DFT results

compound  symmetry  system  method  remark  result  measured
TiGeSiO6  P2  -  MACE-MPA-0 (machine-learned potential)  without LO-TO splitting  highest-frequency Γ mode without LO–TO splitting 1011 cm-1  -
Li$_3$PS$_4$  I$\bar{4}$2m  +1% uniaxial strain along [110]  RPBE+D3  doubtful  average electron effective mass 1.28 m0  -
Si3C2Ge  Cm  -  AM05  doubtful: it includes the strain energy of another functional's geometry  E$_f$ 0.2 eV/atom  -
TaNb$_2$VO$_{10}$  Pm  -  PBE+D3(BJ)  -  calculated direct band gap 2.096 eV  -
EuCo$_2$P$_2$  I4/mmm  -  PBEsol  -  E$_f$ -1.0 eV/atom  -
WMo2S4Se2  Cm  +0.75% uniaxial strain along [010]  PBE+D3(BJ)  -  harmonic average of the effective mass of holes over crystal directions 0.716 m0; E$_{strain}$ 0.589 meV atom⁻¹; σ$_{uniaxial}$ (tensile > 0) 1.494 GPa  -
orthorhombic GdScO$_3$  -  -  SevenNet-0 (machine-learned potential)  -  V/N 13 A^3/atom  volume 12.47 Å³/atom (diffraction)
SnPtS$_4$  -  two-dimensional (2D) nanosheet, +3% uniaxial strain along a shortest lattice vector, other dimensions held  GLLB-SC  -  harmonic average of the effective mass of holes over crystal directions 0.578 m0  -
BaPbSn2O6  P4/mmm  -  PBE  -  E$_f$ -1.8 eV/atom  -
hexagonal MoSi$_2$  -  -  revPBE  doubtful: the gap is so narrow that the bands may be crossed or inverted  calculated electronic band gap 0.1 eV  -
LuInGa$_2$O$_6$  R3  +0.8% biaxial strain in the (0001) plane  PBEsol  -  E$_{strain}$ 1.515 meV atom⁻¹; mean in-plane stress (negative in compression) 2.904 GPa  -
orthorhombic MgSiN2  Pna21  +2.4% biaxial strain in the (010) plane  PBEsol  -  V/N 11 A^3/atom  -
TaSbO$_5$  Pm  +0.8% biaxial strain in the (100) plane  LDA  -  V/N 14 A^3/atom  -
ordered Sn$_{0.5}$Si$_{0.5}$O$_2$  F222  -  rigid-ion Morse (force field)  -  V/N 18 A^3/atom  -
LiMg$_2$Ga  Fm$\bar{3}$m  -  PBE  -  electronic DOS in a window of about ±0.2 eV centered on the Fermi energy 0.283 states/eV per atom; average band velocity magnitude at E$_F$ 6.864 10⁵ m/s; directionally averaged bare plasma frequency 4.438 eV; orientationally averaged ρλ figure of merit 18.70 10⁻¹⁶ Ω m²  -
L12 Pt$_3$Fe  Pm$\bar{3}$m  -  PBE  not the ground state  electronic DOS in a window of about ±0.2 eV centered on the Fermi energy 1.076 states/eV per atom; average band velocity magnitude at E$_F$ 3.220 10⁵ m/s; spin polarisation near the Fermi level -35.08 %; modulus of rigidity (Hill average) 81.45 GPa; Hill Young's modulus E$_H$ 218.1 GPa; elastic tensor component C$_{11}$ 305.4 GPa  -
V6PtSi  Pm-3  -2.25% biaxial strain in the (001) plane  PBE  doubtful  E$_{strain}$ 17.67 meV atom⁻¹  -
SnGeO4  Cmmm  +4.5% uniaxial strain along [100], other dimensions held  PBEsol  without LO-TO splitting  highest-frequency Γ mode without LO–TO splitting 742 cm-1  -
MgGeI4  -  sheet  PBEsol  -  E$_f$ -0.9 eV/atom  -
perovskite cesium cadmium fluoride  -  biaxial ε_∥ = -1%, (001) plane  PBEsol  -  E$_{strain}$ 1.620 meV atom⁻¹; mean in-plane stress (negative in compression) -1.330 GPa  -
BiAsSeTe$_2$  R3m  -  PET-OMat-S+D3(BJ) (machine-learned potential)  without LO-TO splitting  highest-frequency Γ mode without LO–TO splitting 207 cm-1  -
AlGaSe$_3$  R32  -  LDA  -  elastic tensor component C$_{44}$ 27.51 GPa; Poisson's ratio from the Hill-averaged bulk and shear moduli 0.314; polycrystalline longitudinal sound velocity 4.819 km s⁻¹; polycrystalline transverse sound velocity 2.512 km s⁻¹; Debye temperature (elastic) 305.4 K  -
TaNb$_6$C$_7$  R$\bar{3}$m  on the lattice of TaNb6N7  vdW-DF-C09  -  electronic DOS in a window of about ±0.4 eV centered on the Fermi energy 0.354 states/eV per atom  -
ordered W$_{0.5}$Mo$_{0.5}$O$_3$  P2$_1$/m  -  r2SCAN+rVV10  -  average electron effective mass 0.62 m0  -
KO  P-62m  -  PBEsol  -  lowest ω$_{opt}$(Γ) (< 0 if imaginary) 105.7 cm-1; average electronic part of the relative permittivity 2.622; long-wavelength index of refraction (isotropic average) 1.619; Δn (n$_e$ − n$_o$) 0.068  -
Heusler Rh$_2$NiSn  -  -  WC  -  magnetic moment per atom 0.2 μ_B/atom  saturation moment per atom 0.15 μB (L2_1 Heusler, 4.2 K, in 66 kOe field)
Cu2SiO4  I41/amd  +2.4% biaxial strain in the (001) plane  PBE  -  lattice constant a 5.521 Å; lattice parameter c 10.28 Å; ρ 4.643 g cm⁻³; average nearest-neighbor distance 1.755 Å; smallest first-neighbour distance of oxygen 1.667 Å; longest O–neighbour distance in the first coordination sphere 1.667 Å  -
GeSSe  -  two-dimensional (2D) nanosheet, +1.5% biaxial strain in its plane  PBEsol  doubtful  electron affinity χ 6.0 eV  -
Rh4V4Si6Ge  I4/mmm  -  PBE  -  lattice constant a 12.54 Å; lattice parameter c 5.282 Å  -
Ga3PAs2  Cm  -2.4% uniaxial strain along [001]  GLLB-SC  -  harmonic average of the effective mass of holes over crystal directions 0.177 m0  -
ZnGeH$_6$  Imma  -  PBE  -  lattice constant a 6.458 Å; unit-cell edge length b 6.736 Å; lattice parameter c 9.423 Å; ρ 2.334 g cm⁻³; average nearest-neighbor distance 1.690 Å  -
ordered In$_{0.6}$Ga$_{0.4}$P$_{0.8}$As$_{0.2}$  R3m  at 2 GPa  MACE-MPA-0 (machine-learned potential)  -  V/N 24 A^3/atom  -